Calculated properties

When SnPb3S4 (space group Cmmm) (at 4 gigapascals) is calculated with CHGNet 0.3.0 (machine-learned potential), the cell volume per atom is 24.4 Å3/atom.

When BN (space group P-6m2) is calculated with vdW-DF-cx, the C33 is 47.78 GPa, the C44 is 8.96 GPa and the ν (Hill average) is 0.225. Measurements on BN (F-43m) find a Poisson's ratio of 0.12 (single crystal, dense-aggregate value from single-crystal elastic constants).

We ran HSE06 on PbTiO2S (space group P4/mmm) and found that its theoretical minimum direct band gap is 0.933 eV.

When AlGa5P6 (space group Cm) (+2% isotropic strain within the (100) plane) is calculated with HSE06@PBE, the theoretical minimum direct band gap is 2.150 eV.

When Ba4Zn2AsPBi2 (space group Cm) (+1.5% isotropic strain within the (001) plane) is calculated with PBE+D3(BJ), the theoretical band gap Eg is 0.31 eV.

When ScB3N4 (space group Imm2) (at 3 gigapascals) is calculated with rev-vdW-DF2, the theoretical minimum direct band gap is 1.263 eV.

When W2Co2CuAl3 (space group Pmmm) (-0.75% isotropic strain within the (100) plane) is calculated with PBE, the longest center-to-vertex distance in the W coordination polyhedron is 2.727 Å and the out-of-plane strain ε⊥ for the (100) orientation is 1.055 %.

When AgPt3 (space group Pm-3m) (constrained to the CuPt3 lattice) is calculated with WC, the theoretical band gap Eg is 0.00 eV.